hexagonal tantalum molybdenum sulfide TaMoS$_{4}$ (P$\bar{6}$m2), -3.6% (0001) biaxial strain, out-of-plane dimension fixed by PBE+D3(BJ) => DOS within ~0.2 eV of E$_{F}$ 0.387 states/eV per atom, energy difference ΔE with respect to the unstrained lattice 44.35 meV per atom, average of the two in-plane principal stresses (tension taken as positive) -11.37 GPa
orthorhombic cobalt manganese boride CoMn$_{3}$B$_{2}$ (Fmm2) by PBEsol => net spin moment 0.46 Bohr magnetons per atom
SbI$_{3}$, two-dimensional crystal by LAK => conduction band minimum below the vacuum level 3.84 eV
monoclinic tin silicide SnSi$_{11}$ (C2), fixed GeSi$_{11}$ cell by GFN1-xTB (tight binding) (remark: doubtful: the gap is so narrow that the bands may be inverted) => electron band mass 0.34 m₀
Co4TiGe (P-6m2) by MACE-MPA-0 (machine-learned potential) (remark: without LO-TO splitting) => highest-frequency Γ mode without LO–TO splitting 270 cm⁻¹
monoclinic Fe-Co-Ni compound Fe$_{2}$CoNi (P2/m) by PBE => DOS within ~0.2 eV of E$_{F}$ 0.947 states/eV per atom, spin polarization near E$_{F}$ -67.19 %, largest on-site spin moment 2.621 μ_B
tetragonal Si$_{2}$CGe (I$\bar{4}$2d) by PET-MAD-S 1.6+D3(BJ) (machine-learned potential) => lowest optical phonon frequency at Γ (imaginary shown as negative) 163.5 cm⁻¹
Cd4S2SeTe (P3m1), P3m1 order with 10% unlike pairs by PBE (remark: doubtful: it includes the strain energy of another functional's geometry) => heat of formation -0.56 eV/atom
trigonal Cr$_{3}$TaCN$_{3}$ (P3m1) by PET-MAD-S 1.6 (machine-learned potential) => lowest optical phonon frequency at Γ (imaginary shown as negative) 138.0 cm⁻¹
Ti4Si3Ge (P2/m), +2.4% biaxial strain in the (001) plane by r²SCAN => DOS within ~0.2 eV of E$_{F}$ 0.493 states/eV per atom
LaSb2 (Cmce), +1.2% biaxial strain in the (001) plane by PBEsol => cell volume per atom 29.7 Å3/atom
tungsten oxide WO$_{2}$, two-dimensional crystal by optB88-vdW => computed minimum vertical band gap 1.663 eV
monoclinic Ge$_{7}$C (C2/m), +2.25% isotropic strain within the (001) plane by PBEsol => DOS within ~0.4 eV of E$_{F}$ 0.137 states/eV per atom, average of the two in-plane principal stresses (tension taken as positive) 3.584 GPa
trigonal Cd$_{2}$ZnSeTe$_{2}$ (P3m1), +0.75% isotropic strain within the (0001) plane by Stillinger-Weber (force field) => cell volume per atom 30.2 Å3/atom
orthorhombic Ge$_{2}$HfTiO$_{6}$ (Pmm2) by TPSS => computed band gap 1.64 eV
1T'-MoTe$_{2}$, +1.5% isotropic strain within the (001) plane by PBE+D3(BJ) => distance from molybdenum to the furthest atom in its first coordination sphere 2.931 Å, strain perpendicular to the (001) plane -1.420 %
monoclinic SnSi$_{3}$O$_{8}$ (C2/m) by PBEsol => computed minimum vertical band gap 3.355 eV
tetragonal GaAl$_{2}$SbAs$_{2}$ (I$\bar{4}$m2) by HSE06@PBE => computed band gap 1.45 eV
L12 Ni3Fe (Pm-3m) by r²SCAN => cell volume per atom 10.8 Å3/atom [experimental value: volume 11.14 Å³/atom (diffraction)]
orthorhombic tungsten tin selenide W$_{3}$SnSe$_{8}$ (Pmm2) by rev-vdW-DF2 => heat of formation -0.27 eV/atom
cubic Laves phase ZrNi$_{2}$ by PBEsol => DOS within ~0.2 eV of E$_{F}$ 1.010 states/eV per atom
tetragonal tungsten molybdenum silicide WMoSi$_{4}$ (P4/mmm), uniaxial strain ε = +2% along [110] by PET-OMat-S (machine-learned potential) => cell volume per atom 13.8 Å3/atom
tetragonal La$_{2}$O$_{2}$Te (I4/mmm), fixed Dy$_{2}$O$_{2}$Te cell by PBE => average nearest-neighbor distance 2.543 Å, mean distance d$_{avg}$ of the 4 nearest atoms from the La site 2.328 Å
ZrW3Si4 (Pmm2), +0.5% uniaxial strain along [010] by PBE => DOS within ~0.2 eV of E$_{F}$ 0.435 states/eV per atom